DFT-PBEsol run on TaNbSe8 (space group P422) finished: length of lattice vector a = 5.885 angstrom, unit-cell parameter c = 6.356 angstrom, volumetric mass density = 6.832 g/cm3, average nearest-neighbour interatomic distance = 2.558 angstrom, average distance from Nb to its 8 nearest neighbors = 2.663 angstrom
DFT-PBE run on O2Si (space group No. 1), Ga_Si (site 1 of 4), substituted fraction x = 1/8 finished: length of lattice vector a = 4.966 angstrom, lattice parameter b = 7.193 angstrom, unit-cell parameter c = 7.167 angstrom, mean dopant–neighbour distance over the 4 closest atoms = 1.843 angstrom, atomic volume change ΔΩ/Ω_0 = 2.350 %
DFT-PBEsol run on N4NbZr3 (space group No. 65), C_N (next to 1 Nb and 5 Zr), substituted fraction x = 1/16 finished: length of lattice vector a = 6.380 angstrom, lattice parameter b = 9.021 angstrom, unit-cell parameter c = 3.198 angstrom, mean dopant–neighbour distance over the 6 closest atoms = 2.245 angstrom, atomic volume change ΔΩ/Ω_0 = 0.496 %
DFT-r2SCAN run on β-N4Si3 finished: length of lattice vector a = 7.604 angstrom, unit-cell parameter c = 2.903 angstrom; vs experimental value: a = 7.595 Å (β)
DFT-PBEsol run on Al6As2PSb3 (space group No. 157), Se_Sb, 5.56% Se-doped finished: length of lattice vector a = 7.189 angstrom, unit-cell parameter c = 6.796 angstrom, mean dopant–neighbour distance over the 4 closest atoms = 2.568 angstrom, atomic volume change ΔΩ/Ω_0 = -0.252 %
DFT-PBE run on PtSiSr (space group No. 198) finished: length of lattice vector a = 6.541 angstrom, volumetric mass density = 7.378 g/cm3, average nearest-neighbour interatomic distance = 2.637 angstrom, separation of the closest pair of atoms = 2.360 angstrom; vs experimental value: a = 6.499 Å (single crystal, 293 K, single-crystal X-ray diffraction)
DFT-r2SCAN run on ordered Ge0.25Si0.75 (space group No. 156) finished: length of lattice vector a = 3.865 angstrom, unit-cell parameter c = 19.18 angstrom
DFT-PBEsol run on O4SiTi (space group No. 5) finished: length of lattice vector a = 5.598 angstrom, lattice parameter b = 9.697 angstrom, unit-cell parameter c = 9.092 angstrom, volumetric mass density = 1.883 g/cm3, average nearest-neighbour interatomic distance = 1.666 angstrom, interaxial angle β in the conventional cell = 90.00 °
DFT-PBEsol run on HfO5W (space group No. 26), P_O (site 1 of 5), 10% P-doped finished: length of lattice vector a = 3.765 angstrom, lattice parameter b = 5.935 angstrom, mean dopant–neighbour distance over the 2 closest atoms = 2.397 angstrom
DFT-PBEsol run on CoCu2 (space group No. 139) finished: length of lattice vector a = 2.452 angstrom, unit-cell parameter c = 11.00 angstrom, volumetric mass density = 9.339 g/cm3, average nearest-neighbour interatomic distance = 2.452 angstrom, separation of the closest pair of atoms = 2.452 angstrom
DFT-PBE run on Cl2Mg (space group No. 136), -1% biaxial strain in the (001) plane finished: length of lattice vector a = 5.954 angstrom, unit-cell parameter c = 3.760 angstrom
DFT-PBEsol run on ordered Ta0.75Nb0.25 (space group No. 225) finished: length of lattice vector a = 6.557 angstrom
DFT-PBEsol run on ordered Si0.5Ge0.5 (space group No. 156), P_Si (site 4 of 6), substituted fraction x = 1/18 finished: length of lattice vector a = 3.916 angstrom, unit-cell parameter c = 19.33 angstrom, mean dopant–neighbour distance over the 4 closest atoms = 2.388 angstrom, atomic volume change ΔΩ/Ω_0 = -0.120 %
DFT-PBE run on calcite-type BO3Sc (space group No. 167) finished: length of lattice vector a = 4.793 angstrom, unit-cell parameter c = 15.47 angstrom, volumetric mass density = 3.360 g/cm3, average nearest-neighbour interatomic distance = 1.538 angstrom, average distance between each O atom and its closest neighbour = 1.387 angstrom; vs experimental value: a = 4.748, c = 15.262 Å (calcite), density = 3.47 g/cm³ (calcite, X-ray)
DFT-r2SCAN run on AlGa4InP6 (space group No. 146), Si_Ga (site 1 of 2), substituted fraction x = 1/8 finished: length of lattice vector a = 6.761 angstrom, unit-cell parameter c = 19.12 angstrom, mean dopant–neighbour distance over the 4 closest atoms = 2.273 angstrom, atomic volume change ΔΩ/Ω_0 = -0.593 %
DFT-r2SCAN run on AlBe2GaIr4 (space group No. 166), Ge_Al, substituted fraction x = 1/4 finished: length of lattice vector a = 4.121 angstrom, unit-cell parameter c = 20.20 angstrom, mean dopant–neighbour distance over the 8 closest atoms = 2.510 angstrom, atomic volume change ΔΩ/Ω_0 = 0.205 %
DFT-PBEsol run on PtSi2Zr (space group No. 26) finished: length of lattice vector a = 3.049 angstrom, lattice parameter b = 6.920 angstrom, unit-cell parameter c = 6.140 angstrom, volumetric mass density = 8.778 g/cm3, average nearest-neighbour interatomic distance = 2.548 angstrom, separation of the closest pair of atoms = 2.456 angstrom
DFT-PBE run on ScSi4Zr3 (space group No. 44) finished: length of lattice vector a = 3.804 angstrom, lattice parameter b = 7.501 angstrom, unit-cell parameter c = 9.964 angstrom, volumetric mass density = 5.035 g/cm3, average nearest-neighbour interatomic distance = 2.600 angstrom, separation of the closest pair of atoms = 2.452 angstrom
rev-vdW-DF2 run on ordered NiS0.5Se0.5 (space group No. 99) finished: length of lattice vector a = 3.739 angstrom, unit-cell parameter c = 4.854 angstrom, volumetric mass density = 5.588 g/cm3, average nearest-neighbour interatomic distance = 2.241 angstrom, mean spacing of neighbouring layers = 4.854 angstrom
DFT-PBE run on In2Ga3P5 (space group Cm) finished: length of lattice vector a = 13.30 angstrom, lattice parameter b = 4.012 angstrom, unit-cell parameter c = 9.855 angstrom, volumetric mass density = 4.299 g/cm3, average nearest-neighbour interatomic distance = 2.422 angstrom, interaxial angle β in the conventional cell = 119.3 °
PBE+D3(BJ) run on Hf3ZrS5Se3 (space group Cm) finished: length of lattice vector a = 24.45 angstrom, lattice parameter b = 3.655 angstrom, unit-cell parameter c = 6.323 angstrom
DFT-PBE run on ordered Hf0.75Zr0.25N (space group No. 221), Sn_Zr, substituted fraction x = 1/4 finished: length of lattice vector a = 4.578 angstrom, mean dopant–neighbour distance over the 6 closest atoms = 2.299 angstrom, atomic volume change ΔΩ/Ω_0 = 1.326 %
DFT-PBEsol run on Br2FeI2Ni, two-dimensional structure finished: length of lattice vector a = 3.789 angstrom, average nearest-neighbour interatomic distance = 2.597 angstrom, geometric thickness (center to center of the outermost atoms) = 3.011 angstrom, average distance from Ni to its 6 nearest neighbors = 2.620 angstrom, average distance from Fe to its 6 nearest neighbors = 2.669 angstrom
DFT-PBEsol run on Al2AsInSr (space group No. 156) finished: length of lattice vector a = 4.386 angstrom, unit-cell parameter c = 7.558 angstrom
DFT-PBEsol run on SnSi3 (space group Fmm2) finished: length of lattice vector a = 4.020 angstrom, lattice parameter b = 9.611 angstrom, unit-cell parameter c = 10.16 angstrom
DFT-PBE run on IrAl2 (space group P4/mmm), Fe substituting for Al, 1 in 16 finished: length of lattice vector a = 4.280 angstrom, unit-cell parameter c = 2.811 angstrom, mean dopant–neighbour distance over the 10 closest atoms = 2.729 angstrom, atomic volume change ΔΩ/Ω_0 = -0.471 %
DFT-PBE run on NbReSi (space group No. 157) finished: length of lattice vector a = 6.864 angstrom, unit-cell parameter c = 3.314 angstrom
DFT-PBEsol run on bcc Li finished: length of lattice vector a = 3.435 angstrom, volumetric mass density = 0.569 g/cm3, average nearest-neighbour interatomic distance = 2.975 angstrom, separation of the closest pair of atoms = 2.975 angstrom; vs experimental value: a = 3.5 Å (bcc, 298 K), density = 0.53 g/cm³ (bcc, 293 K)
PBE+D3(BJ) run on BiSbSe2Te (space group No. 12) finished: length of lattice vector a = 19.36 angstrom, lattice parameter b = 4.167 angstrom, unit-cell parameter c = 7.235 angstrom, volumetric mass density = 7.068 g/cm3, average nearest-neighbour interatomic distance = 2.887 angstrom, interaxial angle β in the conventional cell = 97.07 °
DFT-PBE run on Ga2TeSe, sheet finished: length of lattice vector a = 3.981 angstrom, average nearest-neighbour interatomic distance = 2.536 angstrom, geometric thickness (center to center of the outermost atoms) = 4.903 angstrom, average distance from Se to its 3 nearest neighbors = 2.547 angstrom
DFT-PBEsol run on Ag3Au3Li2 (space group No. 187), Ga_Li (site 2 of 2), 25% Ga-doped finished: length of lattice vector a = 5.625 angstrom, unit-cell parameter c = 4.722 angstrom, mean dopant–neighbour distance over the 12 closest atoms = 2.842 angstrom, atomic volume change ΔΩ/Ω_0 = 0.629 %
DFT-r2SCAN run on KS2Y (space group No. 166) finished: length of lattice vector a = 4.043 angstrom, unit-cell parameter c = 21.95 angstrom; vs experimental value: a = 4.022, c = 21.856 Å (NaFeO2 type)